Task: estimate the DFT (PBEsol) result for rhombohedral Ba₂ScBiO₆ in R3̄.
Answer: formation energy -2.52 eV atom⁻¹

Task: estimate the DFT (LDA) result for triclinic TlHSe in P1̄ (remark: doubtful: it relaxed to a cell whose proportions differ from the given one's by over 8%).
Answer: average volume per atom 23.3 Å3/atom

Q: What does PET-MAD-S 1.6 (machine-learned potential) give for tetragonal ordered ZnS₀.₅Se₀.₅ in P4̄m2?
A: The formation energy is -0.94 eV atom⁻¹.

Task: estimate the DFT (r2SCAN) result for tetragonal RhCu₂Ga in P4/mmm (+2% uniaxial strain along [110]).
Answer: frequency of the lowest Γ-point optical mode (negative values denote imaginary frequencies) 143.7 cm-1

Q: What does vdW-DF2 give for cubic Zn₆ZrO₈ in Fm3̄m?
A: The elastic tensor component C44 is 52.48 GPa, the Voigt-Reuss-Hill Poisson ratio ν_VRH is 0.368, the longitudinal wave velocity of the polycrystalline aggregate is 5.330 km s⁻¹, the polycrystalline shear wave velocity is 2.434 km s⁻¹ and the Debye temperature from elastic constants is 357.3 K.

Task: estimate the WC result for Hf2RuCu in Fm-3m (-0.8% uniaxial strain along [110]).
Answer: density of states within about 0.2 eV of the Fermi energy 0.747 states/eV per atom and Fermi velocity averaged over the Fermi surface 3.741 10⁵ m/s

Q: What does DFT (r2SCAN) give for RbTl2TaO4 in Cm?
A: The formation energy is -2.00 eV atom⁻¹.

Q: What does hybrid DFT (HSE06) give for tetragonal Ba₂MgS₂Br₂ in I4/mmm (-2% biaxial strain in the (100) plane)?
A: The calculated band gap Eg is 3.48 eV.

Q: What does hybrid DFT (HSE06) give for tetragonal WRuAg₂ in I4̄m2?
A: The calculated band gap Eg is 0.00 eV.

Task: estimate the hybrid DFT (HSE06) result for rhombohedral Pb₃CdSTe₃ in R3m.
Answer: calculated smallest direct gap 1.144 eV and hole effective mass (harmonic mean over directions) 0.288 m₀

Task: estimate the DFT (LDA) result for monoclinic SnGe₂SiO₈ in C2/m (remark: without LO-TO splitting).
Answer: highest Γ-point phonon frequency 848 cm-1

Q: What does PBEsol+D3(BJ) give for skippenite (Bi2Se2Te) in R-3m (at 3 GPa)?
A: The calculated smallest direct gap is 0.464 eV.
In the lab, Bi2Se2Te (alloy, R-3m) at ambient pressure shows a band gap of 0.25 eV (ARPES at 10-80 K).